First-principles data

Hf2 Mn1 Pd1 [Fm-3m] was studied in HISS, where its B_0 equals 157 GPa.
rutile VO2 [P42/mnm] (at 4.5 GPa) was studied in BLYP+SOC, where its magnetization M equals 0.33 Bohr magnetons per atom.
Within DFT (r2SCAN), Cd1 Hf1 In2 O6 [R3] is found to have an enthalpy of formation of -2.27 eV/atom.
Ga1 H6 Y1 [R-3m] ((0001) biaxial strain, ε = -1%) was studied in DFT (r2SCAN), where its cell parameter a equals 4.247 Å, its c-axis length equals 12.93 Å, its mass per unit volume equals 4.064 g/cm^3, its mean nearest-neighbour distance equals 1.793 Å, its shortest Ga nearest-neighbour distance equals 1.709 Å and its distance from gallium to the furthest atom in its first coordination sphere equals 1.709 Å.
Within DFT-PBEsol, Ca1 O6 Sc2 Zr1 [R3] (at 2.5 GPa) is found to have a calculated lowest direct bandgap of 4.481 eV.
Ba2 Be1 N2 [I4/mmm] (-0.75% uniaxial strain parallel to [100]) was studied in MACE-MPA-0 (machine-learned potential), where its atomic volume equals 20.5 A^3/atom.
Au1 Hf5 [Cmmm] was studied in DFT (r2SCAN) (remark: without LO-TO splitting), where its highest phonon wavenumber at q = 0 (without LO–TO splitting) equals 152 cm⁻¹.
Within DFT (r2SCAN), anti-NiAs-type NbN (+0.75% uniaxial strain parallel to [1-100]) is found to have an atomic volume of 10.7 A^3/atom. Measurements on unstrained NbN (P63/mmc) find a volume of 10.55 Å³/atom (diffraction).
Within DFT (r2SCAN), Na2 Nb1 O6 Ta1 [Imm2] is found to have a lowest q = 0 optical phonon frequency ν_opt (minus sign if imaginary) of -125.4 cm⁻¹, an average ε_∞ of 4.665 and a n_∞ (orientational average) of 2.160.
C6 La1 Rh3 Y2 [C2] was studied in SevenNet-l3i5 (machine-learned potential), where its Voigt–Reuss–Hill shear modulus equals 51.58 GPa, its VRH-averaged elastic modulus E equals 137.3 GPa, its highest Γ-point phonon frequency of the simulation cell equals 1420 cm⁻¹, its energy of mixing ΔE_mix (reference states: YRhC2 and LaRhC2, both in space group Amm2) equals 6.830 meV/atom, its Poisson's ratio (Hill) equals 0.331 and its isotropic aggregate V_P equals 5.458 km/s.
BaSrPdAg [Amm2] was studied in DFT (r2SCAN), where its cell parameter a equals 4.773 Å, its cell length b equals 4.440 Å, its c-axis length equals 11.82 Å, its mass per unit volume equals 5.826 g/cm^3, its mean nearest-neighbour distance equals 3.086 Å and its shortest Sr nearest-neighbour distance equals 3.242 Å.
Within DFT (LDA), Ge1 Se2 [P41212] is found to have a lowest q = 0 optical phonon frequency ν_opt (minus sign if imaginary) of 37.22 cm⁻¹.